* Bi4GeTe7 in P-3m1, No. 164, based on the r²SCAN-rVV10 crystal structure: DD-RSH-CAM (remark: without spin–orbit coupling, which may invert its bands) calculated band gap 0.79 eV [experiment: band gap 0.21 eV (electrical resistivity)]
* gadolinium carbide GdC2 in I4/mmm, No. 139: optB88-vdW m_spin(Gd) 6.81 Bohr magnetons
* RhSn2 in I4/mcm, on the r2SCAN structure: RPA (remark: from white Sn) formation enthalpy -0.49 eV atom⁻¹
* olivine MnLiPO4: DFT-PBEsol volume 10.6 Å³ per atom [experiment: volume 10.81 Å³/atom (diffraction)]
* NbCo3 intermetallic in P63mc, No. 186: DFT-PBE magnetic moment 0.56 Bohr magnetons per atom [experiment: NbCo3 (C15, Fd-3m): saturation moment per atom 0.128 μB]
* bismuthinite (Bi2S3): BLYP (remark: it relaxed far from the starting structure; without LO-TO splitting) highest Γ-point phonon frequency 284 cm⁻¹
* thallium copper niobium selenide Tl3CuNb2Se12 in P21/c, No. 14: vdW-DF2 calculated band gap 0.95 eV
* thallium tantalum sulfide Tl3TaS4 in I-43m, No. 217: BEEF-vdW formation enthalpy -0.76 eV atom⁻¹
* zirconium iodide ZrI3 in Pmmn, No. 59: B3LYP (remark: it relaxed far from the starting structure) volume 111.4 Å³ per atom [experiment: ZrI3 (P63/mcm): volume 37.78 Å³/atom (diffraction)]
* Ba2SmInTe5 in Cmc21: rev-vdW-DF2 volume 36.3 Å³ per atom [experiment: volume 35.76 Å³/atom (153 K, diffraction)]
* LiMgPO4 in Pnma: RPBE volume 10.8 Å³ per atom [experiment: volume 10.05 Å³/atom (diffraction)]
* higher manganese silicide Mn15Si26: vdW-DF3-opt2 m_spin(Mn) 0.00 Bohr magnetons
* C14 Laves phase Cr2Ti: vdW-DF2 G_iso 58.7 GPa, aggregate Young's modulus 159 GPa, Poisson's ratio (polycrystalline average) 0.353, c11 277 GPa, c12 131 GPa, c13 136 GPa
* Tl3AsS4 in Pnma: DFT (LDA) unit-cell parameter a 8.629 Å, lattice parameter b 10.440 Å, length of lattice vector c 8.872 Å [experiment: a = 8.894, b = 10.855, c = 9.079 Å (diffraction, on the paper's own axes)]
* skutterudite CoAs3: DFT-r2SCAN (remark: without LO-TO splitting) highest Γ-point phonon frequency 319 cm⁻¹
* bcc V: OFR2 m_spin(V) 0.00 Bohr magnetons
* cyanospinel K2CdC4N4: MS2 calculated minimum vertical gap between the valence and conduction bands 6.66 eV
* ErSi2 in P6/mmm: DFT-PBEsol formation enthalpy -0.57 eV atom⁻¹
* C15 LaPt2 in Fd-3m: DFT-PBE unit-cell parameter a 7.863 Å [experiment: a = 7.776 Å (C15)]
* Sb2O3 in Fd-3m, No. 227: optB88-vdW formation enthalpy -1.44 eV atom⁻¹ [experiment: formation enthalpy -344.3 kcal/mol for Sb4O6, or -1.493 eV/atom (senarmontite, 298 K)]
* FeB-type HfSi in Pnma, No. 62: DFT-PBEsol volume 16.7 Å³ per atom [experiment: volume 16.97 Å³/atom (diffraction)]
* BiAgP2Se6 in R-3, No. 148: r2SCANh volume 27.2 Å³ per atom [experiment: volume 25.30 Å³/atom (293 K, diffraction)]
* Li2MoO3(TeO3) in P21/c: DFT-HSE06 calculated band gap 4.30 eV
* NbS2Cl2 in C2/m, No. 12, based on the r²SCAN-rVV10 crystal structure: HSE06 with spin-orbit coupling calculated band gap 2.40 eV [experiment: band gap 1.89 eV (single crystal, 298 K, indirect, optical absorption)]
* sperrylite (PtAs2): r2SCAN-L calculated band gap 0.12 eV [experiment: band gap 0.8 eV (polycrystal, thermal gap, approximate, sintered sample, from 700-1000 K data, resistivity vs temperature)]
* wolframite TaInO4 in P2/c, No. 13: r2SCAN+rVV10 volume 12.0 Å³ per atom [experiment: volume 11.98 Å³/atom (diffraction)]
* FeSb2O4 in P42/mbc, No. 135: RPBE m_spin(Fe) 3.38 Bohr magnetons [experiment: ordered moment 3.8 μB (for Fe, 4.2 K, neutron powder diffraction)]
* lutetium nickel carbide LuNiC2 in Amm2, No. 38: vdW-DF3-opt2 unit-cell parameter a 3.436 Å, lattice parameter b 4.470 Å, length of lattice vector c 5.934 Å [experiment: a = 3.45, b = 4.479, c = 5.986 Å (295 K, powder X-ray diffraction, on the paper's own axes)]
* lutetium cobalt carbide LuCoC2 in Amm2, No. 38: HSE06+D3 formation enthalpy -0.25 eV atom⁻¹
* TlAsSe2 in P21/c, No. 14: PBE+D3 formation enthalpy -0.22 eV atom⁻¹
* Gd2Ba3P4S16 in Pbcn, No. 60: PBE+D3 m_spin(Gd) 6.89 Bohr magnetons
* CoCO3 in R-3c: BEEF-vdW, with its ensemble's spread formation enthalpy -1.13 eV atom⁻¹ [experiment: formation enthalpy -745.82 kJ/mol (298 K, oxide melt solution calorimetry)]